| compound | symmetry | case | theory | remark | result | measured |
|---|---|---|---|---|---|---|
| β-NaFeO2-type ZnGeN₂ | - | - | PBE | - | mh* (harmonic average over directions) 0.473 m₀ | - |
| InBiSeTe₂ | - | freestanding sheet | PBE+D3(BJ) | - | computed smallest direct gap 0.816 eV | - |
| AlGa₂InAs₄ | Cm | -0.75% uniaxial strain parallel to [001] | LDA | - | mh* (harmonic average over directions) 0.092 m₀; energy difference ΔE with respect to the unstrained lattice 0.455 meV atom⁻¹; uniaxial stress (+ tensile, − compressive) -0.778 GPa | - |
| Ga₆P₅As | Pmm2 | biaxial ε∥ = +1.6%, (100) plane | PBE | - | largest P–ligand distance in the first coordination shell 2.423 Å; εzz (z normal to the (100) plane) -0.723 % | - |
| Zn₂La | P6/mmm | strained +1.5% in shear between [11̄00] and [0001] | PET-OMat-S (machine-learned potential) | - | softest optical mode frequency at q = 0 (negative if unstable) 108.5 cm-1 | - |
| AlInO₃ | C2/m | - | SevenNet-l3i5 (machine-learned potential) | - | softest optical mode frequency at q = 0 (negative if unstable) 75.40 cm-1 | - |
| ordered Zn₀.₂₅Cd₀.₇₅O | Pm3̄m | - | MACE-MPA-0 (machine-learned potential) | - | volume per atom 12.9 A^3/atom | - |
| MgNaAs | P4/nmm | -1.5% uniaxial strain parallel to [001] | PBE | doubtful | direction-averaged optical dielectric constant 8.404 | - |
| fcc Cu | - | - | r2SCAN | - | volume per atom 11.6 A^3/atom | volume = 11.60 Å³/atom (diffraction) |
| AlCu | Pm3̄m | - | optB88-vdW | - | electronic density of states near the Fermi level (within about 0.2 eV) 0.339 states/eV per atom; Fermi-surface average of vF 9.466 10⁵ m/s; stiffness matrix element C11 90.45 GPa; stiffness matrix element C12 127.2 GPa | - |
| pyrophanite (TiMnO₃) | R3̄ | strained +3.38% in shear between [11̄00] and [112̄0] | rigid-ion Morse (force field) | - | energy difference ΔE with respect to the unstrained lattice 3.627 meV atom⁻¹; shear stress τ 3.056 GPa | - |
| PdNi₃ | C2/m | - | PBEsol | - | electronic density of states near the Fermi level (within about 0.2 eV) 1.602 states/eV per atom; spin polarization around the Fermi energy -79.19 %; max. atomic spin moment ms 0.715 μ_B | - |
| Sn₂InCuAg₄ | Pm | -3% biaxial (010) strain at constant perpendicular cell length | r2SCAN | doubtful | energy difference ΔE with respect to the unstrained lattice 19.72 meV atom⁻¹ | - |
| SiC₅ | P3m1 | - | rSCAN | doubtful: it includes the strain energy of another functional's geometry | enthalpy of formation 0.41 eV atom⁻¹ | - |
| ordered GeTe₀.₅Se₀.₅ | - | freestanding sheet, +1% uniaxial strain along the shortest lattice vector | LDA | - | EA 3.91 eV | - |
| Fe₂CeCaO₆ | R32 | pressurized to 8 GPa | PBEsol | - | net spin moment 0.48 μB per atom | - |
| Be | P6₃/mmc | - | r2SCAN+rVV10 | - | volume per atom 7.9 A^3/atom | volume = 8.11 Å³/atom (diffraction) |
| layered CoLiO₂ | R3̄m | +1.5% strain along [0001], no Poisson relaxation | vdW-DF-cx | - | softest optical mode frequency at q = 0 (negative if unstable) 269.7 cm-1 | - |
| AuCdP₃ | C2/m | biaxial ε∥ = -3%, (010) plane | SevenNet-0 (machine-learned potential) | - | energy difference ΔE with respect to the unstrained lattice 7.392 meV atom⁻¹; mean biaxial stress (tension positive) -2.016 GPa | - |
| Ga₃P₂Sb | P2/m | - | PBEsol | - | volume per atom 18.8 A^3/atom | - |
| Sn2HfSiO8 | C2 | - | PBE | - | D_calc 3.793 g/cc; avg. NN distance rNN 1.819 Å; lattice constant a 7.931 Å; unit-cell parameter b 7.889 Å; unit-cell parameter c 8.004 Å; interaxial angle β in the conventional cell 90.61 degrees | - |
| CdPbTe₂ | R3̄m | - | r2SCAN+rVV10 | doubtful | electronic density of states near the Fermi level (within about 0.2 eV) 0.053 states/eV per atom | - |
| ordered In₀.₅Ga₀.₅S | R3m | - | PBE+D3 | - | computed smallest direct gap 0.834 eV | - |
| ZrTiSi2 | Pmm2 | at 15 GPa | PBE | - | computed band gap 0.00 eV | - |
| Zr₃Si₃N₈ | R3 | - | PET-OMat-S (machine-learned potential) | - | stiffness matrix element C44 80.82 GPa; Hill-averaged Poisson ratio 0.286; polycrystalline longitudinal sound velocity 7.276 km/s; transverse sound velocity vt of the polycrystalline aggregate 3.982 km/s; Debye temperature derived from elastic moduli 576.6 K | - |
| Cd₅Ag₅Sr₂ | P6̄m2 | - | SevenNet-l3i5 (machine-learned potential) | - | volume per atom 24.3 A^3/atom | - |
| R8 Ge | R-3 | - | PBE | - | D_calc 5.587 g/cc; avg. NN distance rNN 2.509 Å; lattice constant a 10.01 Å; unit-cell parameter c 5.965 Å; minimum nearest-neighbour distance for Ge 2.504 Å | Ge (cubic, Fd-3m): density = 5.33 g/cm³ (298 K) |
| TiMo₂WSe₈ | P6̄m2 | - | PBE+D3(BJ) | - | volume per atom 20.0 A^3/atom | - |
| wurtzite ZnS | - | - | HSE06@PBE | - | computed band gap 3.21 eV | band gap = 3.91 eV (2H, 2 K, gap at Gamma) |
| Ge₂GaSbTe₅ | Cm | - | r2SCAN | - | volume per atom 31.5 A^3/atom | - |
| 15R-SiC | - | - | GFN1-xTB (tight binding) | - | mh* (harmonic average over directions) 1.035 m₀ | SiC (α, P63mc): hole mass = 1 m_e (weighted average) |
| SnTl₂Te₃ | C2/m | biaxial ε∥ = -2.4%, (001) plane | LDA | - | energy difference ΔE with respect to the unstrained lattice 6.076 meV atom⁻¹; mean biaxial stress (tension positive) -1.227 GPa | - |